DFT results

Compound & Space group & Case & lab value & Theory & Remark & Result \\
\hline
orthorhombic Hf3NiC & Cmcm, No. 63 & - & - & r²SCAN & - & computed band gap 0.00 eV \\
monoclinic Ba2Si3O8 & P21, No. 4 & under biaxial strain of -0.75% in the (001) plane & - & GGA-PBEsol & - & mean electron mass 0.45 m_e \\
monoclinic C12H8AgN5Se3 & C2, No. 5 & - & - & r²SCAN+D3(BJ) & - & hole mass (harmonic mean over directions) 0.624 m_e \\
hexagonal Hf6NiAs2 & P-62m, No. 189 & keeping the Ti6NiAs2 lattice & - & GGA-PBEsol & - & mean distance to the nearest neighbour 2.539 Å; mean distance from the Hf site to its first shell of neighbours 2.816 Å \\
tetragonal MgIn2 & I4/mmm, No. 139 & +4.5% uniaxial deformation along [110] & - & vdW-DF-cx & - & computed band gap 0.00 eV \\
hexagonal ZrTe2 & P63mc, No. 186 & - & ZrTe2 (P-3m1): density 6.38 g/cm³ & r²SCAN+D3(BJ) & - & lattice constant a 3.986 Å; lattice constant c 13.73 Å; density 6.088 g/cm³; mean distance to the nearest neighbour 2.903 Å; shortest distance from Zr to its first shell of neighbours 2.900 Å; longest distance from Zr to its first shell of neighbours 2.908 Å \\
orthorhombic Ga8C4S2TeSe & Imm2, No. 44 & keeping the Sc8C4S2TeSe lattice & - & GGA-PBEsol & - & density of states within about 0.4 eV of the Fermi level 0.214 states/eV per atom \\
tetragonal Sc5FeAg4 & P4/mmm, No. 123 & - & - & optB86b-vdW & doubtful: it includes the strain energy of another functional's geometry & energy of formation -0.27 eV/atom \\
ScBr2I & C2/m & - & - & rev-vdW-DF2 & - & hole mass (harmonic mean over directions) 0.693 m_e; shear modulus (Hill average) 7.71 GPa; Young's modulus (Hill average) 19.88 GPa; Poisson's ratio (Hill average) 0.289 \\
tetragonal Sc2O & I41/amd, No. 141 & - & - & GGA-PBEsol & - & energy of formation -2.10 eV/atom \\
tetragonal Ag2UO4 & I4/mmm, No. 139 & - & - & SevenNet-0 (machine-learned potential) & - & bulk modulus 96 GPa \\
P8Se11O & P1 & - & - & MACE-MPA-0+D3(BJ) (machine-learned potential) & - & lowest optical phonon at the zone centre (negative if imaginary) 21.81 cm⁻¹ \\
monoclinic SrPb4O5 & C2/m, No. 12 & - & - & HSE & - & computed smallest direct gap 1.244 eV \\
trigonal Zr2VS2Se4 & P3m1, No. 156 & - & - & vdW-DF2 & - & density of states within about 0.2 eV of the Fermi level 0.315 states/eV per atom; spin polarisation near the Fermi level 71.79 %; largest spin moment on one atom 1.467 μB \\
monoclinic PbSi6C3Ge4 & Cm, No. 8 & - & - & SevenNet-0 (machine-learned potential) & - & lowest optical phonon at the zone centre (negative if imaginary) 22.58 cm⁻¹ \\
monoclinic Sc8B2N2Se3S & C2/m, No. 12 & - & - & BEEF-vdW & - & energy of formation -1.36 eV/atom \\
monoclinic Sr2MgNbO6 & C2/m, No. 12 & under biaxial strain of +3% in the (001) plane & - & vdW-DF-cx & - & density of states within about 0.2 eV of the Fermi level 0.653 states/eV per atom \\
orthorhombic KHg2PSe4 & I222, No. 23 & - & - & HSEsol & - & computed smallest direct gap 0.989 eV; hole mass (harmonic mean over directions) 0.341 m_e \\
C2H2BClF3N & P-1 & at 1.5 GPa & C2H2BClF3N (P-1) at ambient pressure: volume 12.98 Å³/atom (173 K, diffraction) & r²SCAN+D3(BJ)-ATM & - & volume 11.2 Å³/atom \\
K2NiF4-type La2NiO4 & - & - & La2NiO4 (phase not stated): ordered moment 1.68 μB (for Ni, neutron diffraction) & vdW-DF-cx & not the ground state & density of states within about 0.2 eV of the Fermi level 0.238 states/eV per atom; spin polarisation near the Fermi level -19.46 %; largest spin moment on one atom 0.659 μB \\
tetragonal Au5Zn4Sn & P4/mmm, No. 123 & - & - & HSE & - & computed band gap 0.00 eV \\
orthorhombic Cd4Zn4Se7Te & Pmm2, No. 25 & shear strain of +1.5% between the [001] and [100] directions & - & PBEsol+D3 & - & mean electron mass 0.07 m_e \\
PdAu2In & P3m1 & -1.5% uniaxial strain along [11-20] & - & GGA-PBEsol & - & density of states within about 0.2 eV of the Fermi level 0.352 states/eV per atom; mean Fermi velocity 7.553 10⁵ m/s; energy relative to the unstrained cell -0.072 meV/atom; uniaxial stress, positive in tension -0.033 GPa \\
tetragonal AgMnSi & P4/nmm, No. 129 & - & - & OFR2 & - & density of states within about 0.2 eV of the Fermi level 0.338 states/eV per atom; spin polarisation near the Fermi level -49.61 %; largest spin moment on one atom 2.337 μB \\
tetragonal Mg2Zr2Mn & I4/mmm, No. 139 & -1% uniaxial deformation along [110] & - & r²SCAN & - & lattice constant a 3.130 Å; lattice constant c 20.68 Å; density 4.690 g/cm³; mean distance to the nearest neighbour 2.863 Å; shortest distance from Zr to its first shell of neighbours 2.684 Å; longest distance from Zr to its first shell of neighbours 2.733 Å \\
hexagonal Hf3IrAu2Al3 & P-62m, No. 189 & under 8 GPa & - & r²SCAN & - & density of states within about 0.2 eV of the Fermi level 0.415 states/eV per atom \\
TiTa4Mo & F-43m & - & - & vdW-DF2 & - & volume 19.7 Å³/atom \\
trigonal Hf2PdNi3Al2 & P3m1, No. 156 & - & - & r²SCAN & - & energy of formation -0.70 eV/atom \\
trigonal NbSn2S6 & P-31m, No. 162 & - & - & MS2 & doubtful: it includes the strain energy of another functional's geometry & energy of formation -0.64 eV/atom \\
trigonal Ti2Sn2SSe7 & P3m1, No. 156 & - & - & rev-vdW-DF2 & - & volume 23.0 Å³/atom \\
tetragonal TaW4Cr4 & I4/mmm, No. 139 & under biaxial strain of +2% in the (001) plane & - & HSEsol & - & density of states within about 0.2 eV of the Fermi level 0.380 states/eV per atom; energy relative to the unstrained cell 19.57 meV/atom; mean in-plane stress, positive in tension 11.10 GPa \\
hexagonal NbSi2 & - & - & formation enthalpy -0.4774 eV/atom & r²SCAN+rVV10 & - & energy of formation -0.56 eV/atom \\